First-principles data

Measurements on MgGeO3 (Pbca) find an optical gap of 5.68 eV (polycrystal, 295 K, diffuse reflectance). At the GW (G0W0@PBE) level, ilmenite-type magnesium metagermanate shows a calculated band gap of 6.64 eV.
According to PBE+D3(BJ), InGaPAs (R3m) has a calculated band gap of 0.15 eV.
According to TPSS, Ba2WTeO8 (I-4) has a calculated band gap of 3.27 eV.
At the revPBE level, TiInO3 (R3c) shows a calculated band gap of 0.00 eV.
According to HSE06 hybrid DFT, a (11-20)-oriented MgZn3S2Se2 surface (P3m1) (10.0 Å film) has a calculated band gap of 3.21 eV.
At the DFT (PBEsol) level, In2GaAl3P3N3 (Cm) shows a calculated band gap of 0.77 eV.
According to r2SCAN+D3(BJ), PAsO4 (Pnma) has a calculated band gap of 5.42 eV.
According to HSE06@PBE, a sheet of Sn3S4Se2 (C2/m) (1 layer) has a calculated band gap of 1.65 eV.
At the HSE06@PBE level, GaIn2N3 (P-3m1) shows a calculated band gap of 1.38 eV.
At the DFT (PBE) level, a (1 0 0)-oriented Hg2ZnSeTe2 surface (I-4m2) (4.5 Å film) shows a calculated band gap of 1.13 eV.
According to DFT (PBEsol), Cs2Pd2PtS4 (Fmmm) has a calculated band gap of 1.28 eV.
According to DFT-LDA, the (1 1 0) facet of manganese monosulfide (MnS) (Fm-3m) (10.1 Å film) has a calculated band gap of 0.00 eV.
According to DFT (PBEsol), the (100) surface of Sc2AlN3 (Cmc21) (16.0 Å film) has a calculated band gap of 0.91 eV.
At the PBE0@PBE level, a (0 1 0)-oriented Cd2HgSTe2 surface (Imm2) (6.7 Å film) shows a calculated band gap of 2.40 eV.
Experiment gives InP (phase not stated) a band gap of 1.35 eV (direct, unstrained). According to HSE03, InP (I-4m2) has a calculated band gap of 0.98 eV.
At the DFT (PBE) level, a (1 0 0)-oriented ZrLi surface (P4/nmm) (6.0 Å film) shows a calculated band gap of 0.00 eV.